Al2(CN2)3 (Cmmm); DFT-PBE; crystallographic density Dx: 0.95 g cm⁻³; energy relative to competing phases: 180 meV atom⁻¹; cohesive energy per atom: 5.97 eV per atom
Li9BN4 (P2/m, monoclinic); DFT (r2SCAN); formation energy: -0.63 eV per atom
Ni9H (I4/mmm, tetragonal); DFT (r2SCAN); formation energy: 0.01 eV per atom
K2LiRhCl6 (C2/m, monoclinic); hybrid DFT (HSE06); calculated band gap: 3.31 eV
Na5AgBi2 (Pmmn, orthorhombic); r2SCAN+rVV10; bulk elastic modulus: 24 GPa
Na2Li3Fe5O10 (Pm, monoclinic); r2SCAN+U; calculated band gap: 1.49 eV
ScPd2Ga7 (I4/mmm), no spin; DFT (r2SCAN); formation energy: -0.50 eV per atom
Na4CuMn5O10 (P-1, triclinic); r2SCAN+U; net spin moment: 0.00 μB/atom
LiP (lithium monophosphide) (Pna21, orthorhombic); DFT (r2SCAN); formation energy: -0.55 eV per atom
Fe2P-type Pt2Ge; DFT (r2SCAN); average volume per atom: 15.5 A^3/atom
TaIr7 (Fmmm); DFT (r2SCAN); net spin moment: 0.00 μB/atom
Pb2ZnTiO5 (P4mm, tetragonal); hybrid DFT (HSE06); calculated direct gap Eg^dir: 2.09 eV
NiAs-type barium oxide; DFT (r2SCAN); optical dielectric constant calculated with r2SCAN: 4.19 [expt.: BaO (Fm-3m): electronic permittivity = 3.9 (from n squared)]
kravtsovite (PdAg2S); DFT (r2SCAN); net spin moment: 0.00 μB/atom
Co2O(PO4) (C2/c); r2SCAN+U; formation energy: -1.83 eV per atom
KEuCl3 (R-3, rhombohedral); r2SCAN+rVV10; bulk elastic modulus: 21 GPa
L10 CuAu; DFT-PBE; average volume per atom: 15.0 A^3/atom [expt.: volume = 14.39 Å³/atom (diffraction)]
La2ThO3I3 (C2/m, monoclinic); r2SCAN+rVV10; average volume per atom: 25.6 A^3/atom
Ca2O3(BrO3)3 (P1); DFT (r2SCAN); formation energy: -0.69 eV per atom
SbAsClF7 (P-1, triclinic); r2SCAN+D4; crystallographic density Dx: 3.55 g cm⁻³; energy relative to competing phases: 25 meV atom⁻¹
LiNi3O4 (Pm-3m, cubic); DFT (r2SCAN); max. atomic moment: 1.43 μB; magnetization: 0.00 T; magnitude of the spin polarization at the Fermi level: 0.0 %; energy gain of the FM state over the most stable alternative spin configuration: -25 meV per magnetic atom
BeGa2S4 (P-42m, tetragonal); HSEsol; formation energy: -0.93 eV per atom
Tl2CuMnCl6 (Cmcm, orthorhombic); r2SCAN+U; crystallographic density Dx: 5.14 g cm⁻³; energy relative to competing phases: 22 meV atom⁻¹; D(EF): 0.14 per eV per atom
RhBeB (F-43m, cubic); DFT (r2SCAN); crystallographic density Dx: 6.26 g cm⁻³; cohesive energy per atom: 4.98 eV per atom; D(EF): 0.31 per eV per atom
NaCuSb (P63/mmc, hexagonal); DFT (r2SCAN); net spin moment: 0.07 μB/atom
LuFeF6 (R-3, rhombohedral); r2SCAN+U; max. atomic moment: 4.12 μB; magnetization: 0.00 T; energy gain of the FM state over the most stable alternative spin configuration: -2 meV per magnetic atom
CsPd2AuS4 (Cmmm, orthorhombic); r2SCAN+rVV10; crystallographic density Dx: 5.14 g cm⁻³; energy relative to competing phases: 49 meV atom⁻¹; cohesive energy per atom: 3.77 eV per atom
Gd4AuO4N (P-3m1, trigonal); DFT (r2SCAN); crystallographic density Dx: 8.93 g cm⁻³; energy relative to competing phases: 135 meV atom⁻¹; cohesive energy per atom: 6.36 eV per atom
KLi2CrF6 (P4mm, tetragonal); r2SCAN+U; average volume per atom: 12.7 A^3/atom
CsPuCl6 (Pmmn, orthorhombic); DFT (r2SCAN); crystallographic density Dx: 3.38 g cm⁻³; energy relative to competing phases: 30 meV atom⁻¹; cohesive energy per atom: 3.39 eV per atom
LaIr2B2C(112) slab (I4/mmm, tetragonal); DFT (r2SCAN); E_surf: 1.58 J/m2
CoPd4 (I4/m, tetragonal); DFT (r2SCAN); calculated band gap: 0.00 eV